First-principles data

compound & symmetry & system & functional & remark & result & measured \\
\hline
Zn$_5$CdSe$_3$S$_3$ & R3, No. 146 & (1,1) superlattice & PET-OMAD-S (machine-learned potential) & - & VRH shear modulus G 27.30 GPa; E$_{VRH}$ 71.89 GPa; elastic stiffness coefficient c$_{11}$ 102.7 GPa; elastic stiffness coefficient c$_{12}$ 49.87 GPa; elastic stiffness coefficient c$_{13}$ 40.34 GPa; elastic stiffness coefficient c$_{33}$ 122.7 GPa & - \\
HfBi2 & P4/nmm & - & DFT-PBEsol & - & calculated electronic band gap 0.0 eV & - \\
beta-cobalt monoaluminide & - & - & DFT-PBEsol & - & calculated electronic band gap 0.0 eV & band gap 0 eV (metallic, no gap) \\
MnCrO$_4$ & Cmcm, No. 63 & - & DFT-r2SCAN & not the ground state & cell volume per atom 12 Å^3/atom & volume 12.84 Å³/atom (298 K, diffraction) \\
RhNiY$_2$ & Pmma, No. 51 & (1,1) superlattice & DFT-PBEsol & - & cell volume per atom 21 Å^3/atom & - \\
CdBr2 & - & sheet & rev-vdW-DF2 & - & calculated min. direct gap 3.166 eV & - \\
SnRhS & P2$_1$/c, No. 14 & - & MACE-MPA-0 (machine-learned potential) & - & cell volume per atom 19 Å^3/atom & - \\
VZn$_2$Se$_2$S$_2$ & P-4, No. 81 & (2,2) superlattice & AM05 & - & total magnetic moment per atom 0.1 Bohr magnetons per atom & - \\
GaAlAg$_2$S$_4$ & P3m1, No. 156 & (1,1) superlattice & DFT-PBEsol & - & enthalpy of formation -0.6 eV/atom & - \\
Na$_4$SiGeO$_6$ & Cm, No. 8 & (2,2) superlattice & MACE-MPA-0 (machine-learned potential) & - & cell volume per atom 14 Å^3/atom & - \\
Ir$_2$TeSeF$_2$ & P3m1, No. 156 & (1,1) superlattice & r2SCAN+D3(BJ) & - & conduction-band effective mass 1.22 m_e & - \\
HfVTe4 & P-3m1 & 1 + 1 superlattice & DFT (LDA) & - & density of electronic states g(E) within roughly 0.4 eV on either side of the Fermi level 0.639 states/eV per atom; spin polarization around the Fermi energy 19.51 %; highest spin moment of any atom 0.772 μ_B; VRH shear modulus G 25.79 GPa; E$_{VRH}$ 64.66 GPa; elastic stiffness coefficient c$_{11}$ 84.58 GPa & - \\
TiSeHBr & R3m & - & DD-r2SCANH & - & calculated electronic band gap 1.9 eV & - \\
ReLaRb$_2$N$_4$ & I-4, No. 82 & - & LAK & doubtful: it includes the strain energy of another functional's geometry & enthalpy of formation -0.8 eV/atom & - \\
Hf4ZnSn & #129 & superlattice period 2 + 2 & DFT-r2SCAN & - & enthalpy of formation -0.2 eV/atom & - \\
AgRuRh2Co2 & Pmm2 & 1 + 1 superlattice & TM & doubtful: it includes the strain energy of another functional's geometry & enthalpy of formation 0.3 eV/atom & - \\
1T-SnSe2 & P-3m1 & - & r2SCAN+D3(BJ) & - & calculated electronic band gap 0.9 eV & band gap 1.05 eV (approximate value) \\
TaNbV2Cr2 & Imm2 & 1 + 1 superlattice & DFT-r2SCAN & - & average distance from V to its 6 nearest neighbors 2.488 Å & - \\
Ni$_2$ZrHfSi$_2$Ge$_2$ & Pmm2, No. 25 & (1,1) superlattice & DFT-r2SCAN & - & density 7.892 g/cm³; ⟨d$_{NN}$⟩ 2.509 Å; length of lattice vector a 3.733 Å; b lattice parameter 3.734 Å; lattice constant c 8.884 Å; average distance from Ge to its 4 nearest neighbors 2.505 Å & - \\
LaCoGa2Bi & P4/mmm & - & MVS & - & density of electronic states g(E) within roughly 0.4 eV on either side of the Fermi level 0.662 states/eV per atom & - \\
Ir2Co2SiGe & P4mm & 1 + 1 superlattice & DFT (LDA) & - & calculated electronic band gap 0.0 eV & - \\
SnAgCo$_2$ & P4/mmm, No. 123 & - & DFT (LDA) & - & cell volume per atom 13 Å^3/atom & - \\
CrMnP2 & Pmn21 & - & HSE12 & - & total magnetic moment per atom 0.8 Bohr magnetons per atom & - \\
Al$_2$IrCo & P4/mmm, No. 123 & (4,4) superlattice & DFT-PBEsol & - & density 10.24 g/cm³; ⟨d$_{NN}$⟩ 2.509 Å; length of lattice vector a 2.922 Å; lattice constant c 23.18 Å; average distance from Co to its 8 nearest neighbors 2.476 Å; average distance from Ir to its 8 nearest neighbors 2.573 Å & - \\
Bi$_2$PdCs$_2$ & Cmcm, No. 63 & - & DFT-r2SCAN & - & cell volume per atom 42 Å^3/atom & - \\
MoNbCN & P-3m1, No. 164 & (2,2) superlattice & DFT-PBEsol & - & density of electronic states g(E) within roughly 0.4 eV on either side of the Fermi level 0.527 states/eV per atom & - \\
hexagonal yttrium disilicide & - & - & DFT (LDA) & - & cell volume per atom 18 Å^3/atom & volume 17.53 Å³/atom (diffraction) \\
VAgAu & C2/m & 2 + 2 superlattice & LAK & - & density of electronic states g(E) within roughly 0.4 eV on either side of the Fermi level 0.539 states/eV per atom & - \\
Ag$_4$Au$_2$PtNi & Pm, No. 6 & (1,1) superlattice & DFT (LDA) & - & density of electronic states g(E) within roughly 0.4 eV on either side of the Fermi level 0.585 states/eV per atom & - \\
NaCuMnTeSe & P3m1 & 3 + 3 superlattice & DFT-PBEsol & - & highest spin moment of any atom 4.132 μ_B & - \\
GaNb & I4$_1$/amd, No. 141 & - & DFT-PBEsol & - & calculated electronic band gap 0.0 eV & - \\
WMoBa$_2$O$_8$ & P2/c, No. 13 & (2,2) superlattice & DFT-r2SCAN & doubtful & harmonic average of the effective mass of holes over crystal directions 3.165 m_e & - \\